Simulation summary

With GGA-PBEsol, we obtain for orthorhombic PtGeTe (Pmn2₁, #31) a lowest zone-center optical phonon frequency (negative if imaginary) of 79.37 cm^-1, a λep of 0.095 and an electronic MFP λe (T = 300 K) of 30.28 nm. Calculations on tetragonal germanium disulfide (GeS₂) (I4̄2d, #122) (+1.2% uniaxial strain along [110]) with HSE06 yield a calculated band gap Eg of 3.85 eV. Experimentally, unstrained GeS2 (amorphous) has an optical gap of 3.15 eV. Calculations on L21 Ni₂MnSb with GGA-PBEsol yield a volume of 13.3 Å³ per atom. In experiments on it, the volume is 13.50 Å³/atom (diffraction). Calculations on Na3TeF (Pm-3m) (at 6 GPa) with r²SCAN yield a lowest zone-center optical phonon frequency (negative if imaginary) of 141.7 cm^-1, an orientationally averaged electronic relative permittivity εr,∞ of 3.718, an orientationally averaged refractive index in the long-wavelength limit of 1.928 and a birefringence n∥ − n⊥ relative to the optic axis of 0.000. Calculations on orthorhombic Ta₃HfSi₂ (Fmm2, #42) with r²SCAN yield a λep of 0.436 and an electronic MFP λe (T = 300 K) of 4.468 nm. With MACE-MPA-0 (machine-learned potential), we obtain for CuGa5O8 (F-43m) a G_VRH of 66.57 GPa, a VRH Young's modulus of 175.2 GPa, a single-crystal elastic constant C11 of 221.6 GPa, a single-crystal elastic constant C12 of 127.2 GPa, a single-crystal elastic constant C44 of 83.81 GPa and a ν_VRH of 0.316. With GGA-PBEsol, we obtain for tetragonal MoNb₂Hf (P4/mmm, #123) (+4.5% shear strain between [001] and [100]) (remark: without LO-TO splitting) a highest optical phonon frequency at Γ of 231 cm^-1. Calculations on rhombohedral SrLi₂Ag₂P₂ (R3̄m, #166) with GGA-PBEsol yield a formation energy from the elements of -0.58 eV atom⁻¹. Calculations on monoclinic Ta₂ScLaO₈ (C2, #5) (-2% biaxial strain in the (100) plane) with r²SCAN (remark: without LO-TO splitting) yield a highest optical phonon frequency at Γ of 821 cm^-1. Calculations on tetragonal ordered Cd₀.₂₅Zn₀.₇₅O (P4̄m2, #115) with GGA-PBEsol yield a lowest zone-center optical phonon frequency (negative if imaginary) of 63.34 cm^-1. Calculations on tetragonal ordered Al₀.₂₅Ga₀.₇₅N (I4̄2m, #121) with HSE06 yield a calculated band gap Eg of 3.62 eV. In experiments on Al0.25Ga0.75N (alloy, amorphous), the optical gap is 4.1 eV (film, from transmission cutoff near 300 nm, UV-visible transmission). Calculations on cubic lithium antimonide (Li₃Sb) (Fm3̄m, #225) (+3% biaxial strain in the (001) plane, other dimensions held) with G0W0+BSE yield a BSE refractive index at 589 nm of 3.861. Calculations on tetragonal CsHI₂ (I4/mcm, #140) with rSCAN yield a volume of 43.1 Å³ per atom. With HSE06+D3, we obtain for BrCl (Cmcm) a lowest zone-center optical phonon frequency (negative if imaginary) of -128.9 cm^-1. Calculations on rhombohedral In₄ZnP₄Se (R3m, #160) with MACE-MPA-0 (machine-learned potential) yield a single-crystal elastic constant C44 of 22.19 GPa, a ν_VRH of 0.318, a longitudinal acoustic velocity (polycrystalline average) of 4.634 km s⁻¹, a shear sound speed (polycrystalline) of 2.392 km s⁻¹ and an elastic Debye temperature θD of 268.6 K. Calculations on monoclinic BiScO₃ (Cc, #9) (+3% biaxial strain in the (001) plane) with GGA-PBEsol (remark: without LO-TO splitting) yield a highest optical phonon frequency at Γ of 633 cm^-1. With PET-OMat-S (machine-learned potential), we obtain for ZrPd5 (Cmmm) a lowest zone-center optical phonon frequency (negative if imaginary) of 109.9 cm^-1. Calculations on hexagonal RhZr₃Si₃Ge₂ (P6̄2m, #189) with r²SCAN yield a formation energy from the elements of -0.55 eV atom⁻¹. With GGA-PBEsol, we obtain for tetragonal TiAg₂CdS₄ (I4̄, #82) a CBM effective mass of 0.73 m_e. With MACE-MPA-0 (machine-learned potential), we obtain for Mg3Cd3Se2Te4 (P3m1) (-1% biaxial strain in the (0001) plane) an E(ε) − E(0) of 1.347 meV atom⁻¹ and an average in-plane stress (tensile positive) of -0.659 GPa. With GGA-PBEsol, we obtain for HgZnS2 (R3m) (remark: without LO-TO splitting) a highest optical phonon frequency at Γ of 332 cm^-1. Calculations on TiAg2 (P4/nmm) with r²SCAN (remark: doubtful) yield a N(E) within ~0.2 eV of EF of 0.439 states/eV per atom. Calculations on Ti4AgSiN2 (P-6m2) with HSE06 yield a lowest zone-center optical phonon frequency (negative if imaginary) of 85.90 cm^-1. Calculations on rhombohedral ordered GaAs₀.₈Sb₀.₂ (R3m, #160) with GGA-PBEsol yield a K0 of 64 GPa. With HSE06, we obtain for monoclinic In₃Se₂ (C2/m, #12) a N(E) within ~0.4 eV of EF of 0.194 states/eV per atom. Calculations on cubic MgCa₃Te₄ (Pm3̄m, #221) with revM06 yield a calculated band gap Eg of 2.42 eV. With LDA, we obtain for Al3P2As (I-4m2) a calculated band gap Eg of 1.34 eV. With PET-MAD-S 1.6 (machine-learned potential), we obtain for NbMoW10 (P-1) a volume of 16.1 Å³ per atom. Calculations on hexagonal Cd₅Ba (P6/mmm, #191) (on the lattice of BaAg5) with HSE06 (remark: doubtful) yield a N(E) within ~0.2 eV of EF of 0.349 states/eV per atom. Calculations on trigonal Pd₂LaCaSb₂ (P3̄m1, #164) with PET-OMat-S (machine-learned potential) yield a formation energy from the elements of -1.02 eV atom⁻¹. Calculations on tetragonal Al₂InBN₄ (P4̄2m, #111) (+1.2% uniaxial strain along [001]) with PET-OMAD-S (machine-learned potential) yield a volume of 10.3 Å³ per atom. With LDA, we obtain for cubic MoV (Pm3̄m, #221) (1 + 1 superlattice) a formation energy from the elements of -0.13 eV atom⁻¹.